tetragonal hafnium niobium carbide HfNbC2 (space group P4/mmm), hafnium-site yttrium, 1-in-8 replacement / PBEsol / electronic DOS in a window of about ±0.4 eV centered on the Fermi energy 0.282 states/eV per atom
ZnHgSeTe (space group R3m) / PET-OMAD-S (machine-learned potential) / formation enthalpy -0.29 eV atom⁻¹
monoclinic tungsten rhenium boride WRe3B8 (space group Cm), neutral rhenium-site vacancy (site 2 of 2), 24 atoms per supercell / PBEsol / mean outward relaxation of the nearest neighbours around the defect 0.005 Å / maximum host-atom displacement Δr_max 0.048 Å
rhombohedral BiSbSeTe2 (space group R3m) / SevenNet-l3i5+D3(BJ) (machine-learned potential) / B_0 35 GPa
orthorhombic indium gallium antimonide InGaSb2(100) surface (space group Pmn2_1), 8.9 Å thick layer / PBEsol / surface energy γ 0.47 J m-2
SrCaTi2O6 (space group Fm-3m) / LDA (remark: doubtful: it includes the strain energy of another functional's geometry) / formation enthalpy -3.53 eV atom⁻¹
tetragonal Li4NH (space group I4_1/a) / RPBE / cell volume per atom 10.3 Å3/atom; vs experimental value: volume = 9.79 Å³/atom (293 K, diffraction)
monoclinic PtPdNi2Si3Ge (space group Pm) / MACE-MPA-0 (machine-learned potential) / formation enthalpy -0.52 eV atom⁻¹
RuRhAl2, (110) film, about 10 Å thick, with Si for the outermost Al / vdW-DF-cx / calculated band gap 0.00 eV
rhombohedral intermetallic NiMn(10-10) surface (space group R-3m), 7.7 Å thick layer / MEAM (force field) / surface energy γ 1.70 J m-2
monoclinic Hf2SSe2Te (space group Pm), 2D slab, 2-layer slab / PBE+rVV10L (remark: doubtful) / electronic DOS in a window of about ±0.2 eV centered on the Fermi energy 0.101 states/eV per atom
tetragonal cesium rubidium calcium arsenide CsRb4Ca2As3(100) surface (space group I4/mmm), 5.5 Å thick layer / PBE / mean nearest-neighbor separation 3.278 Å / vertical distance between the film's topmost and bottommost nuclei 9.140 Å / minimum atomic pair distance r_min 2.895 Å